Calculated properties

Compound; Space group; System; Functional; Result; expt.
hexagonal Hg3Li; P63/mmc; on the lattice of Hg3Ga; GGA-PBE; "mean nearest-neighbor separation 3.160 Å; mean Li-site bond distance (CN = 12) 3.270 Å"; -
NiPtF6; R-3; +1.5% biaxial strain in the (0001) plane, other dimensions held; LDA; "mean nearest-neighbor separation 1.933 Å; distance from nickel to the closest atom in its first coordination shell 1.931 Å; d_max from Ni to its first coordination shell 1.931 Å"; -
GeInSbTe4; -; sheet; GGA-PBEsol; "mean nearest-neighbor separation 2.908 Å; thickness between the outermost atoms 10.64 Å; a-axis lattice constant 4.191 Å; mean In-site bond distance (CN = 6) 2.980 Å"; -
hexagonal InGaO3; P63/mmc; +1.5% uniaxial strain along [0001], other dimensions held; GGA-PBEsol; "mean nearest-neighbor separation 2.004 Å; distance from indium to the closest atom in its first coordination shell 2.201 Å; d_max from In to its first coordination shell 2.201 Å"; -
trigonal Ga3P2Sb; P3m1; on the lattice of Ga3As2Sb; GGA-PBEsol; "mean nearest-neighbor separation 2.472 Å; mean P-site bond distance (CN = 4) 2.469 Å"; -
tetragonal RbLaSn2O6; I-42m; on the lattice of KLaSn2O6; GGA-PBEsol; "mean nearest-neighbor separation 2.168 Å; mean Rb-site bond distance (CN = 20) 3.133 Å"; -
monoclinic ordered W0.25Mo0.75; P2/m; +3% biaxial strain in the (001) plane, other dimensions held; GGA-PBEsol; "mean nearest-neighbor separation 2.721 Å; distance from tungsten to the closest atom in its first coordination shell 2.724 Å; d_max from W to its first coordination shell 2.802 Å"; -
TiSe2; -; sheet; GGA-PBE; "mean nearest-neighbor separation 2.565 Å; thickness between the outermost atoms 3.100 Å; a-axis lattice constant 3.540 Å; mean Ti-site bond distance (CN = 6) 2.565 Å"; -
monoclinic HfWO4; P21; +1.5% shear strain between [100] and [010]; GGA-PBEsol; "mean nearest-neighbor separation 2.047 Å; distance from tungsten to the closest atom in its first coordination shell 1.995 Å; d_max from W to its first coordination shell 2.152 Å"; -
orthorhombic InGaNSb; Pmc21; +2% uniaxial strain along [001], other dimensions held; r²SCAN; "mean nearest-neighbor separation 2.221 Å; distance from antimony to the closest atom in its first coordination shell 2.637 Å; d_max from Sb to its first coordination shell 2.882 Å"; -
Ga2Al2N3As; Cm; +3% biaxial strain in the (010) plane, other dimensions held; LDA; "mean nearest-neighbor separation 2.022 Å; distance from aluminum to the closest atom in its first coordination shell 1.950 Å; d_max from Al to its first coordination shell 2.199 Å"; -
monoclinic ordered ZnIn0.5Al1.5O4; Cm; -4.5% biaxial strain in the (010) plane, other dimensions held; GGA-PBE; "mean nearest-neighbor separation 1.863 Å; distance from aluminum to the closest atom in its first coordination shell 1.784 Å; d_max from Al to its first coordination shell 2.002 Å"; -
wurtzite GaN; P63mc; +1.5% uniaxial strain along [11-20], other dimensions held; GGA-PBEsol; "mean nearest-neighbor separation 1.953 Å; distance from nitrogen to the closest atom in its first coordination shell 1.953 Å; d_max from N to its first coordination shell 1.959 Å"; -
Heusler VNi2Sn; Fm-3m; -; GGA-PBE; "mean nearest-neighbor separation 2.618 Å; a-axis lattice constant 6.046 Å; mean Ni-site bond distance (CN = 8) 2.618 Å"; a = 6.035 Å (diffraction)
HfGeO4; I41/a; on the lattice of HfZrO4; GGA-PBEsol; "mean nearest-neighbor separation 1.883 Å; mean Ge-site bond distance (CN = 4) 1.820 Å"; -
rhombohedral Na2BiVO6; R3; on the lattice of Na2BiNbO6; GGA-PBEsol; "mean nearest-neighbor separation 1.999 Å; mean V-site bond distance (CN = 6) 1.927 Å"; -